Computed values

DFT-LDA run on tetragonal GeLaPd₂Sb (P4/nmm, No. 129) finished: DOS near E_F (about ±0.2 eV) = 0.437 states/eV per atom
r2SCAN meta-GGA run on orthorhombic Ga₅InP₄Sb₂ (Pmm2, No. 25) (remark: doubtful) finished: CBM effective mass = 0.09 m0
AM05 run on cubic titanium (Pm3̄n, No. 223) finished: DOS near E_F (about ±0.2 eV) = 2.390 states/eV per atom, spin polarization near the Fermi level = -21.88 %, maximum atom-resolved spin moment = 0.381 μB
r2SCAN meta-GGA run on cubic Be₄GeOs (F4̄3m, No. 216), at the lattice parameters of Be₄FeGe finished: polycrystalline longitudinal elastic wave velocity v_l = 6.725 km s⁻¹, v_t (polycrystal) = 3.460 km s⁻¹, Debye temperature (elastic) = 560.7 K
PET-OMat-S (machine-learned potential) run on Nb5Mn (P4/mmm) (remark: without LO-TO splitting) finished: top zone-centre optical mode = 248 1/cm
DFT-LDA run on tetragonal ordered Mg₀.₅Zn₁.₅SnO₃ (P4mm, No. 99) finished: CBM effective mass = 0.25 m0
GGA-PBEsol run on In2ZrSnF10 (C2/m) finished: cell volume per atom = 20.5 A^3/atom
DD-PBE0 run on cubic potassium metatantalate, (110) biaxial strain, ε_∥ = +2%, ε_⊥ = 0 finished: calculated electronic band gap = 3.47 eV [experimental value: unstrained KTaO3 (Pm-3m): band gap 3.5 eV (powder, diffuse reflectance)]
GGA-PBEsol run on rhombohedral H₆IrY (R3̄m, No. 166) finished: calculated E_g^dir = 2.559 eV
PET-OMAD-S (machine-learned potential) run on orthorhombic CaIrMg₂ (Cmcm, No. 63), +1% biaxial strain parallel to (001) finished: cell volume per atom = 21.8 A^3/atom
MACE-MPA-0 (machine-learned potential) run on Mg2AuAlTe4 (I-42m) finished: heat of formation = -0.60 eV/atom
r²SCAN+D3(BJ) run on monoclinic ordered ZrSe₂.₅S₀.₅ (Pm, No. 6) finished: CBM effective mass = 0.41 m0
r2SCAN meta-GGA run on tetragonal Ag₅VZn₄ (P4/mmm, No. 123) finished: cell volume per atom = 15.7 A^3/atom
MACE-MPA-0 (machine-learned potential) run on cubic BaPtZn₃ (Pm3̄m, No. 221) finished: heat of formation = -0.45 eV/atom
GGA-PBEsol run on trigonal ordered Ta₀.₅Nb₁.₅CN (P3m1, No. 156) finished: heat of formation = -0.80 eV/atom
GGA-PBEsol run on rhombohedral Ag₅NiSn₂ (R3m, No. 160) finished: cell volume per atom = 17.2 A^3/atom